Calculated properties

According to DFT (r2SCAN), CuCd₂ in P4/mmm, No. 123 has an average volume per atom of 17 Å3/atom.
As measured, BaO2 (I4/mmm) has a volume of 16.33 Å³/atom (diffraction). According to DFT-LDA, BaO₂ in Immm, No. 71 has an average volume per atom of 17 Å3/atom.
According to DFT (PBEsol), ordered Hf₀.₅Zr₀.₅O₂ in Pc, No. 7 has an average volume per atom of 11 Å3/atom.
At the DFT (r2SCAN) level, CaN₆ in Fddd, No. 70 shows an average volume per atom of 13 Å3/atom.
According to hybrid DFT (HSE06), Pd₃S₂ in R32, No. 155 has an average volume per atom of 17 Å3/atom.
When Cd0.5Hg0.5O (C2/m) is measured, the volume is 15.04 Å³/atom (diffraction). At the hybrid DFT (HSE06) level, ordered Cd₀.₅Hg₀.₅O in R-3m, No. 166 shows an average volume per atom of 17 Å3/atom.
At the DFT (r2SCAN) level, Ge3Si in Pmma (-3% biaxial strain in the (010) plane) shows an average volume per atom of 21 Å3/atom.
At the hybrid DFT (HSE06) level, Mg₂BN₂Br in C2/c, No. 15 shows an average volume per atom of 15 Å3/atom.
According to SevenNet-l3i5 (machine-learned potential), KRb₅O₂Te in P4/mmm, No. 123 has an average volume per atom of 39 Å3/atom.
According to r²SCAN+D3(BJ)-ATM, K2NaBi in P63/mmc (-3% biaxial strain in the (0001) plane) has an average volume per atom of 37 Å3/atom.
According to PET-OMat-S (machine-learned potential), MnV₂ in I4/mmm, No. 139 (-0.5% isotropic strain within the (110) plane) has an average volume per atom of 12 Å3/atom.
According to HSE12, CdHg₃Se₂Te₂ in R3m, No. 160 has an average volume per atom of 32 Å3/atom.
At the DFT (r2SCAN) level, InRbBr₆ in P1, No. 1 shows an average volume per atom of 41 Å3/atom.
According to hybrid DFT (HSE06), TlHg₂LiTe₂Se₂ in C2, No. 5 has an average volume per atom of 31 Å3/atom.
According to rMS-RPBEl, ordered Mg₀.₆Zn₀.₂Cd₀.₂ in Imm2, No. 44 (at a pressure of 2 GPa) has an average volume per atom of 21 Å3/atom.
According to rSCAN, MgHf3N4 in Pm-3m has an average volume per atom of 11 Å3/atom.
Experimentally, unstrained NbGaO4 (C2) has a volume of 12.59 Å³/atom (diffraction). At the DFT-LDA level, NbGaO₄ in I-4, No. 82 (+1% [110] uniaxial strain) shows an average volume per atom of 25 Å3/atom.
At the N12 level, Mo₃TiN₄ in P-3m1, No. 164 shows an average volume per atom of 10 Å3/atom.
According to DFT-LDA, Cd₅SSe₃Te in R3m, No. 160 has an average volume per atom of 22 Å3/atom.
At the PET-OMat-S (machine-learned potential) level, V₂Ta₃ in I4/mmm, No. 139 shows an average volume per atom of 16 Å3/atom.
According to DFT (PBEsol), AlNiP in F-43m, No. 216 has an average volume per atom of 13 Å3/atom.
At the DFT (r2SCAN) level, SnInAgMg in P3m1, No. 156 shows an average volume per atom of 24 Å3/atom.
According to hybrid DFT (HSE06), CdAg₂GeSe₂Te₂ in C2, No. 5 has an average volume per atom of 29 Å3/atom.
According to hybrid DFT (HSE06), V₂MoTa₃C₆ in P4mm, No. 99 has an average volume per atom of 10 Å3/atom.
In experiments on ScSe (Fm-3m), the volume is 20.09 Å³/atom (diffraction). According to vdW-DF-cx, ScSe in P63mc has an average volume per atom of 26 Å3/atom.
In experiments on Cu3N (Pm-3m), the volume is 13.87 Å³/atom (diffraction). At the DFT (PBEsol) level, Cu₃N in Pm-3m, No. 221 shows an average volume per atom of 13 Å3/atom.
According to DFT (PBEsol), MgAs3P in Pc has an average volume per atom of 22 Å3/atom.
According to DFT-LDA, YPdP in F-43m has an average volume per atom of 19 Å3/atom.
Experimentally, unstrained PbTe (Fm-3m) has a volume of 33.90 Å³/atom (diffraction). According to DFT (r2SCAN), PbTe in P6₃/mmc, No. 194 (+0.8% [11-20] uniaxial strain) has an average volume per atom of 36 Å3/atom.
According to hybrid DFT (HSE06), Zn₂CdMgSe₂S₂ in C2, No. 5 has an average volume per atom of 24 Å3/atom.
At the DFT (PBEsol) level, SrBaB₂S₅ in P1, No. 1 shows an average volume per atom of 26 Å3/atom.
According to OFR2, Pt2Au3 in R-3m (-2% biaxial strain in the (0001) plane) has an average volume per atom of 16 Å3/atom.